Simulation summary

Crystal, Symmetry, Method, Mean atomic volume [Å³ per atom], experiment
monoclinic ordered LaPt₄CuAl₀.₅Ga₁.₅, Pm, PET-OMat-S (machine-learned potential), 17.8, -
rhombohedral Al₂CoTi, R3̄m, PET-OMat-S (machine-learned potential), 14.5, -
orthorhombic W₂Ta₃C₅, Immm, r2SCAN, 10.8, -
orthorhombic Pt₃W, Pmmn, r2SCAN, 15.2, -
ScIrGa2, Cmcm, r²SCAN+rVV10, 16.5, -
tetragonal Co₃Ta, I4/mmm, PBEsol, 11.6, Co3Ta (Pm-3m): volume 12.36 Å³/atom (diffraction)
monoclinic NiCoRu₆Mo₄, Cm, r2SCAN, 13.7, -
Ir2CuPd, F222, mBEEF, 13.3, -